DFT (PBEsol) predicts that cubic BaCl2 in Fm-3m has an average volume per atom of 32.0 Å³ per atom. In experiments on it, the volume is 32.95 Å³/atom (diffraction).

GW (G0W0 from PBE) gives LiO3Ta in Cmcm a calculated Eg^dir of 5.726 eV. Experimentally, LiO3Ta (R3c) has a smallest direct gap of 4.9 eV (298 K).

PET-MAD-S 1.6+D3(BJ) (machine-learned potential) predicts that tetradymite-type Sb2SeTe2 (remark: without LO-TO splitting) has a highest-frequency Γ mode without LO–TO splitting of 185 cm-1. As measured, Sb2SeTe2 (R-3m) has a highest zone-centre phonon of 168 cm⁻¹ (rhombohedral tetradymite-type, 300 K, polarised micro-Raman).

DFT (PBE) gives La4O12Zr3 in R-3 (+1.6% biaxial strain in the (10-10) plane) a c of 27.38 Å, a ρ_calc of 6.227 g/cm^3, a mean nearest-neighbour distance of 2.162 Å, a minimum first-shell coordination distance d_min of O of 2.069 Å, a largest O–ligand distance in the first coordination shell of 2.455 Å and a lattice strain Δd/d0 of the (10-10) planes of -1.165 %.

r2SCAN meta-GGA predicts that InMg2O6V in Cc (+3% biaxial strain in the (001) plane) has an average volume per atom of 12.2 Å³ per atom.

PET-OMat-S (machine-learned potential) gives CrLi12MoN8 in P-4m2 an average volume per atom of 9.6 Å³ per atom.

PET-OMat-S (machine-learned potential) gives MnP-type FeAs in Pnma (+3% biaxial strain in the (001) plane, other dimensions held) a ΔE vs. the undeformed cell of 21.54 meV atom⁻¹ and a mean in-plane stress (negative in compression) of 7.440 GPa.

DFT (PBE) predicts that Co3Ni3Pd2 in Pm has an enthalpy of formation of 0.08 eV per atom.